DFT results

DFT-PBE run on cubic MoKRb₂F₆ (space group Fm3̄m, No. 225) finished: calculated least direct gap = 1.83 eV
DFT-HSE06 run on PbCO3 (space group Pmmn) finished: calculated band gap = 4.87 eV [lab value: PbCO3 (Pnma): band gap 4.4 eV]
DFT-r2SCAN run on B2 RhAl (space group Pm-3m) finished: volume = 13.2 Å³/atom
DFT-HSE06 run on monoclinic IrGe₃P₃ (space group Cm, No. 8) finished: calculated band gap = 1.73 eV
DFT-r2SCAN run on tetragonal MoLaO₄ (space group I4₁/a, No. 88) (remark: the magnetic order is undecided) finished: magnetic moment = 0.17 μB/atom
DFT-r2SCAN run on La3Gd5Mg4Ni6 (space group Cm) finished: calculated band gap = 0.00 eV
r2SCAN+U+rVV10 run on tetragonal MnNiK₂Cl₆ (space group P4/mmm, No. 123) finished: magnetic moment = 0.00 μB/atom
DFT-r2SCAN run on beta-WP₂ finished: volume = 14.8 Å³/atom [lab value: volume 14.64 Å³/atom (diffraction)]